Simulation summary

Experiment gives PbF4 (I4/mmm) at ambient pressure a volume of 14.48 Å³/atom (diffraction). At the PBEsol+D3(BJ) level, PbF4 (I4/mmm) (at 2 GPa) shows a cell volume per atom of 13.4 A^3/atom.

According to PW91, Co2Cu (I4/mcm) has a net magnetization of 1.11 μB per atom.

According to PET-MAD-S 1.6 (machine-learned potential), Zr4HgGeC2 (P-6m2) has an E_f of -0.84 eV atom⁻¹.

At the PBEsol level, Na3Cl2Br (I4/mmm) (+2% biaxial strain in the (110) plane) shows an a-axis lattice constant of 4.068 Å, a c of 17.44 Å, a mass per unit volume of 2.530 g/cm³, an avg. NN distance rNN of 2.817 Å, a min. Br–1NN distance of 2.836 Å and a longest Br bond length in the first coordination shell of 2.986 Å.

At the PBE+rVV10L level, AgCoO4 (Amm2) shows a near-Fermi-level density of states (DOS, window half-width ≈ 0.2 eV) of 0.663 states/eV per atom.

At the MACE-MPA-0 (machine-learned potential) level, Mg2Cd2SiGeO8 (Imm2) shows a lowest zone-centre optic mode frequency (negative when imaginary) of 80.77 1/cm.

At the PET-OMat-S (machine-learned potential) level, Mo2AgTe4 (Fd-3m) shows a lowest zone-centre optic mode frequency (negative when imaginary) of 12.65 1/cm.

At the MACE-MPA-0 (machine-learned potential) level, Mo2Nb2CN3 (P3m1) shows a cell volume per atom of 10.7 A^3/atom.

According to PBEsol, TiWAl6 (P4/mmm) has a mass per unit volume of 5.416 g/cm³, an avg. NN distance rNN of 2.681 Å, an a-axis lattice constant of 3.792 Å, a c of 8.395 Å and a ⟨d⟩ from the W site to its 12 NNs of 2.782 Å.

At the rev-vdW-DF2 level, ordered MoSe0.25Te1.75 (P3m1) shows an E_f of -0.30 eV atom⁻¹.

According to PBEsol, GaAl5 (C2/m) has an E_f of 0.00 eV atom⁻¹.

At the LDA level, Hf2SnSiO8 (I-4m2) (-3% biaxial strain in the (001) plane) shows a cell volume per atom of 11.2 A^3/atom.

According to revPBE, BaInBO3F2 (P-62c) has a cell volume per atom of 14.7 A^3/atom.

At the PBE+U level, Mn5Cr6VO16 (P1) shows a cell volume per atom of 11.4 A^3/atom.

At the PBE level, CaCuOSe (Cmcm) shows a cell volume per atom of 16.7 A^3/atom.

According to r2SCAN, ZrSi2GeO8 (P-1) (at 12 GPa) has an electron effective mass of 0.78 m0.